First-principles data

CoPt2Ni6 [C2/m] | EAM (force field) (remark: without LO-TO splitting) | highest Γ-point phonon frequency 282 cm^-1
AgBaF₆ [C2/m] | PET-MAD-S 1.6 (machine-learned potential) (remark: without LO-TO splitting) | highest Γ-point phonon frequency 570 cm^-1
CdLi₂S₂Se₂Si [Fmm2] | MACE-MPA-0 (machine-learned potential) (remark: without LO-TO splitting) | highest Γ-point phonon frequency 456 cm^-1
Cd₃Mg₂SSe₄ [Imm2] | DFT (PBEsol) (remark: without LO-TO splitting) | highest Γ-point phonon frequency 303 cm^-1
NbRu₃Ti₂ [Amm2] | PET-OMat-S (machine-learned potential) (remark: without LO-TO splitting) | highest Γ-point phonon frequency 331 cm^-1
GeMnSe₄ [C2/m] | rVV10 (remark: without LO-TO splitting) | highest Γ-point phonon frequency 259 cm^-1
CsLiTe₂Zn [I4̄m2] | DFT (PBEsol) (remark: without LO-TO splitting) | highest Γ-point phonon frequency 331 cm^-1
Al₄LuNb₂ [I4/mmm] | r2SCAN meta-GGA (remark: without LO-TO splitting) | highest Γ-point phonon frequency 400 cm^-1
Co₂CuIO₆ [R3] | CHGNet 0.3.0 (machine-learned potential) (remark: without LO-TO splitting) | highest Γ-point phonon frequency 694 cm^-1
hcp Ta [P63/mmc] | PET-OMat-S (machine-learned potential) (remark: without LO-TO splitting) | highest Γ-point phonon frequency 182 cm^-1
BaH₄Ti [R3̄m] | r2SCAN meta-GGA (remark: without LO-TO splitting) | highest Γ-point phonon frequency 1552 cm^-1
BCMn₄ [P4/mbm] | DFT (PBEsol) (remark: without LO-TO splitting) | highest Γ-point phonon frequency 635 cm^-1
CuGeLa [P6̄m2], (0001) in-plane biaxial strain of -0.75% | vdW-DF3-opt1 (remark: without LO-TO splitting) | highest Γ-point phonon frequency 225 cm^-1
Ba2PbScTi2O9 [P-3m1] | DFT-LDA (remark: without LO-TO splitting) | highest Γ-point phonon frequency 742 cm^-1
elemental chlorine [Cmce], at 1.5 GPa | DFT-LDA (remark: without LO-TO splitting) | highest Γ-point phonon frequency 436 cm^-1; vs experiment: Cl (Cmce) at ambient pressure: highest zone-centre phonon = 540 cm⁻¹ (15 K, Raman spectroscopy)
Cr₂FePt₉ [P4/mmm] | DFT (PBEsol) (remark: without LO-TO splitting) | highest Γ-point phonon frequency 227 cm^-1
FeIr₃Ni₂ [Cmmm] | DFT (PBEsol) (remark: without LO-TO splitting) | highest Γ-point phonon frequency 258 cm^-1
Pd₇Ta [Fm3̄m] | PET-MAD-S 1.6 (machine-learned potential) (remark: without LO-TO splitting) | highest Γ-point phonon frequency 220 cm^-1
Au₅Nb₃ [P4/mmm] | SevenNet-0 (machine-learned potential) (remark: without LO-TO splitting) | highest Γ-point phonon frequency 173 cm^-1
AlCuScZn [F4̄3m] | HSE06 hybrid DFT (remark: without LO-TO splitting) | highest Γ-point phonon frequency 266 cm^-1
CuNiSi₂Zr [I4̄m2] | DFT (PBEsol) (remark: without LO-TO splitting) | highest Γ-point phonon frequency 514 cm^-1
CdPb₄S₄Te [I4/m] | MACE-MPA-0 (machine-learned potential) (remark: without LO-TO splitting) | highest Γ-point phonon frequency 210 cm^-1
Ca₃In₂O₆ [I4/mmm] | DFT (PBEsol) (remark: without LO-TO splitting) | highest Γ-point phonon frequency 678 cm^-1
CoPtRhV [Pmmm] | MACE-MPA-0 (machine-learned potential) (remark: without LO-TO splitting) | highest Γ-point phonon frequency 226 cm^-1
TiWCo5RhAl4 [Pmmm] | MACE-MPA-0 (machine-learned potential) (remark: without LO-TO splitting) | highest Γ-point phonon frequency 342 cm^-1
AlAs₃Ga₂ [Cm] | PET-OMat-S+D3(BJ) (machine-learned potential) (remark: without LO-TO splitting) | highest Γ-point phonon frequency 374 cm^-1
K2S3 [Cmc21], +2.4% uniaxial strain along [100], other dimensions held | DFT (PBEsol) (remark: without LO-TO splitting) | highest Γ-point phonon frequency 449 cm^-1
SrCa3Ir2Ag2N2 [Fmmm] | vdW-DF2 (remark: without LO-TO splitting) | highest Γ-point phonon frequency 805 cm^-1
K2PdMg2Cl8 [C2/m] | DFT (PBEsol) (remark: without LO-TO splitting) | highest Γ-point phonon frequency 369 cm^-1
Cs₄NbO₁₂Ta₃ [Im3̄m] | SevenNet-0 (machine-learned potential) (remark: without LO-TO splitting) | highest Γ-point phonon frequency 754 cm^-1
IrNdSb [I4₁md] | SevenNet-l3i5 (machine-learned potential) (remark: without LO-TO splitting) | highest Γ-point phonon frequency 217 cm^-1
AlBa₂Bi₅ [I4mm] | PET-OMat-S (machine-learned potential) (remark: without LO-TO splitting) | highest Γ-point phonon frequency 173 cm^-1